Simulation summary

| compound | space group | case | experiment | theory | calculated energy gap [eV] |
|---|---|---|---|---|---|
| KNaLiCu3P2 | R3m | - | - | SOGGA11-X | 2.86 |
| Ba2AgSbO6 | I4/m | [001] axis strained uniaxially by +2.4% | - | DFT-HSE06 | 2.22 |
| MgZn2O3 | P-3m1 | +0.8% biaxial strain in the (0001) plane | MgZn2O3 (alloy, P63mc): band gap = 3.99 eV (film, optical transmission) | DD-r²SCANH | 4.16 |
| Hf2CoIn | P4/mmm | spins ferromagnetic | - | HISS | 0.00 |
| Cd4HgTe2Se3 | Cm | +3% biaxial strain in (100), no Poisson relaxation | - | DFT-HSE06 | 0.41 |
| Ti8CdCu3 | C2/m | [001] axis strained uniaxially by +1.2% | - | vdW-DF-cx | 0.00 |
| Cs2AgRhCl6 | Fm-3m | - | - | AM05 | 0.39 |
| Zr2CoNiSi2 | C2/m | -0.75% uniaxial strain along [100] | - | DFT-r2SCAN | 0.00 |
| HfWSe4 | P2/m | biaxial ε_∥ = +1.5%, (001) plane | - | DFT-HSE06 | 0.00 |
| SnPbSi4CGe5 | R3 | +2.4% biaxial strain in the (0001) plane | - | DFT-HSE06 | 0.00 |
| MgAu5Ag2 | I4/mmm | biaxial ε_∥ = -0.75%, (100) plane | - | DFT-PBEsol | 0.00 |
| BaSrO4 | C2/m | at 8 GPa | - | sX-LDA | 4.03 |